InGaV$_2$O$_6$ (P$\bar{6}$m2) by r2SCAN+U -> density 5.59 g/cm³, energy above competing phases 196 meV/atom
CuSc3O5 (P21/m) by r2SCAN -> density 4.25 g/cm³, cohesive energy 6.56 eV/atom
Zr$_2$AgB$_3$ (P$\bar{3}$m1), (0001)-oriented surface by r2SCAN -> surface energy 0.82 J/m²
LiBe$_4$In$_4$Al$_5$Si$_6$N$_{20}$ (Pc) by G0W0 with the Bethe-Salpeter equation (from r2SCAN) (remark: estimated for the indirect exciton, with the direct one at 4.88 eV) -> theoretical optical gap by G0W0 and the Bethe-Salpeter equation 4.74 eV
HfMnP (Pnma) by r2SCAN -> density 10.23 g/cm³, energy above competing phases -86 meV/atom, cohesive energy 5.37 eV/atom, states at Fermi level 0.21 per eV per atom
Ca$_3$RhBi$_3$ (P$\bar{6}$m2) by r2SCAN -> density 7.06 g/cm³, cohesive energy 3.42 eV/atom
SrYO2 (P21/m) by r2SCAN -> density 4.61 g/cm³, energy above competing phases 72 meV/atom, cohesive energy 6.00 eV/atom, states at Fermi level 0.09 per eV per atom
Be$_7$Ni$_8$Cr$_{14}$Sn$_2$O$_{40}$ (Pm) by r2SCAN -> largest atomic moment 2.46 μB, magnetisation 0.24 T, lead of parallel spins over the best other order -47 meV per magnetic atom
ReSi18N30H11 (P1) by r2SCAN -> shear modulus 84 GPa, Young's modulus 202 GPa
NdTiTe$_3$ (Pnma) by r2SCAN+rVV10 (remark: 4f moments left out; the magnetic order is undecided) -> largest atomic moment 0.91 μB, magnetisation 0.08 T, size of the spin polarisation at Fermi level 90 %, lead of parallel spins over the best other order 1 meV per magnetic atom
Li2IrTeSe5 (P-1) by r2SCAN -> density 6.30 g/cm³, energy above competing phases 32 meV/atom, cohesive energy 3.40 eV/atom, states at Fermi level 0.42 per eV per atom
CoAl$_2$ (Pnma) by the RPA on formation and cohesion (on r2SCAN's orbitals) -> cohesive energy by the RPA 3.92 eV per atom
MoRh$_2$Cu (P4/mmm) by r2SCAN -> magnetic moment 0.00 μB per atom
CuHfO$_3$ (Cc) by r2SCAN -> magnetic moment 0.00 μB per atom
Ni3Ga2Sb4 (C2/m) by r2SCAN+rVV10 -> density 7.96 g/cm³, energy above competing phases 37 meV/atom, cohesive energy 3.80 eV/atom, states at Fermi level 0.35 per eV per atom
ScTi$_3$Sb$_4$ (R$\bar{3}$m) by r2SCAN+rVV10 -> formation energy -0.64 eV per atom
LiAlW$_2$N$_4$ (Pnnm), (010)-oriented surface by r2SCAN (remark: may be polar) -> surface energy 3.63 J/m²
BaY$_2$SnSe$_6$ (Pnma) by r2SCAN -> formation energy -1.68 eV per atom
La$_2$PtO$_5$ (P2$_1$/c) by r2SCAN -> theoretical least direct gap 2.51 eV
LiBe$_4$N$_3$ (R$\bar{3}$m) by r2SCAN -> volume 7.0 Å³ per atom
TiMo$_2$S$_4$ (C2/m) by r2SCAN -> density 5.18 g/cm³, energy above competing phases 56 meV/atom, cohesive energy 5.01 eV/atom, states at Fermi level 0.22 per eV per atom
Cs2KCr3H12 (Pmna) by r2SCAN -> bulk modulus 25 GPa
Zn2Al2PN5 (P1) by r2SCAN+rVV10 -> theoretical least direct gap 3.74 eV
1T-chromium ditelluride by r2SCAN+rVV10 (remark: the magnetic order is undecided) -> largest atomic moment 2.96 μB, magnetisation 0.38 T, size of the spin polarisation at Fermi level 29 %, lead of parallel spins over the best other order 2.4 meV per magnetic atom; vs lab value: saturation moment per atom = 0.5667 μB